First-principles data

At the PBE+rVV10L level, zinc blende Si0.5Ge0.5 (+2.4% (110) biaxial strain) (remark: without LO-TO splitting) shows a highest Γ-point phonon frequency of 392 cm-1. When Si0.5Ge0.5 (diamond-type random alloy, Fd-3m) is measured, the highest zone-centre phonon is 490 cm⁻¹ (film, 300 K, Raman scattering).